GaAlB3N5 (space group R3m) was studied in r2SCAN, where its cell volume per atom equals 7.9 Å³ per atom.
TlGeSbI6 (space group P312) was studied in r2SCAN, where its cell volume per atom equals 43.7 Å³ per atom.
Ag2Cl6KY (space group R-3) was studied in r²SCANh+SOC, where its cell volume per atom equals 30.0 Å³ per atom.
Within rev-vdW-DF2, baddeleyite-type scandium oxyfluoride is found to have a cell volume per atom of 11.5 Å³ per atom. When it is measured, the volume is 11.46 Å³/atom (diffraction).
Within rSCAN, Au2CaSi2 (space group I4/mmm) is found to have a cell volume per atom of 18.9 Å³ per atom. Experiment gives it a volume of 18.70 Å³/atom (diffraction).
Cd3O4Zn (space group P-43m) was studied in rev-vdW-DF2, where its cell volume per atom equals 15.5 Å³ per atom.
anatase (titanium dioxide) was studied in HSE06, where its cell volume per atom equals 11.3 Å³ per atom. Experimentally, it has a volume of 12.01 Å³/atom (diffraction).
Within r2SCAN, Bi3Sr2 (space group Immm) is found to have a cell volume per atom of 35.7 Å³ per atom. When Bi3Sr2 (Pnna) is measured, the volume is 35.03 Å³/atom (diffraction).
Ag2Ga3Al3 (space group R32) was studied in PET-OMAD-S (machine-learned potential), where its cell volume per atom equals 16.9 Å³ per atom.
LaScPS (space group R3m) was studied in r2SCAN, where its cell volume per atom equals 22.3 Å³ per atom.
MoRu2W (space group P4/mmm) was studied in PET-OMat-S (machine-learned potential), where its cell volume per atom equals 14.9 Å³ per atom.
Within rVV10, Hf2S3Te (space group P3m1) is found to have a cell volume per atom of 24.7 Å³ per atom.
Cr3V2 (space group I4/mmm) (biaxial ε∥ = +1%, (110) plane) was studied in LDA, where its cell volume per atom equals 11.5 Å³ per atom.
Within PBEsol, VIr3Al2 (space group P4/mmm) is found to have a cell volume per atom of 13.4 Å³ per atom.
Cd4SnTe5 (space group Immm) was studied in HSE06, where its cell volume per atom equals 28.6 Å³ per atom.
Within WC, Mo5Ta (space group P2/m) is found to have a cell volume per atom of 15.8 Å³ per atom.
Al4Cr3Cu4W (space group I4mm) was studied in BEEF-vdW, where its cell volume per atom equals 13.2 Å³ per atom.
Mg3AlB8 (space group P6/mmm) was studied in PET-OMAD-S (machine-learned potential), where its cell volume per atom equals 9.2 Å³ per atom.
Within vdW-DF-C09, PtSnTe6Zr (space group Cm) is found to have a cell volume per atom of 29.0 Å³ per atom.
hexagonal yttrium disilicide was studied in r2SCAN, where its cell volume per atom equals 19.1 Å³ per atom. Measurements on it find a volume of 17.53 Å³/atom (diffraction).
AsNS2F6 (space group C2/m) (at 0.5 GPa) was studied in PET-OMat-S+D3(BJ) (machine-learned potential), where its cell volume per atom equals 15.4 Å³ per atom.
Fe2Ga2Ge (space group P-3m1) was studied in AM05 (remark: not the ground state), where its cell volume per atom equals 13.6 Å³ per atom.
Within SOGGA, Cd3MgS2Se2 (space group R-3m) is found to have a cell volume per atom of 20.3 Å³ per atom.
BiO5V (space group C2/c) (biaxial ε∥ = +0.75%, (001) plane) was studied in r2SCAN, where its cell volume per atom equals 15.9 Å³ per atom.